DFT results

- rhombohedral CrBr3: r²SCAN calculated largest eigenvalue gap in the neighborhood of the Fermi level 1.950 eV, calculated energy gap between occupied and unoccupied states 1.950 eV; vs observed: optical gap 1.68 eV (4.2 K, optical absorption)
- sulvanite-type Cu3TaSe4, neutral V_Se, supercell size: 32 atoms: PBE calculated largest eigenvalue gap in the neighborhood of the Fermi level 1.312 eV, calculated energy gap between occupied and unoccupied states 1.312 eV; vs observed: undoped Cu3TaSe4 (P-43m): band gap 2.35 eV